First-principles data

1. Rb2Se3 (Cmc2_1): r2SCAN+rVV10 calculated bandgap 0.94 eV
2. Bi2Sr2O5 (P2_1/m): HSE06 calculated bandgap 3.27 eV
3. tin sesquioxide (Sn2O3) (R-3): DD-RSH-CAM with spin-orbit coupling calculated bandgap 3.88 eV
4. Cd7Mg8PbO16 (P-1): r2SCANh calculated bandgap 2.29 eV
5. HfSe3 (P21/m): an optimally tuned hybrid with spin-orbit coupling calculated bandgap 0.99 eV; vs experiment: band gap 1.02 eV
6. K3Tl(TeO3)2 (P-3): HSE06 calculated bandgap 3.70 eV
7. beta-BiKSe2: r2SCAN+rVV10 calculated bandgap 1.47 eV; vs experiment: band gap 1.09 eV (powder, diffuse reflectance)
8. TaHf2B6 (P6/mmm): r²SCAN calculated bandgap 0.00 eV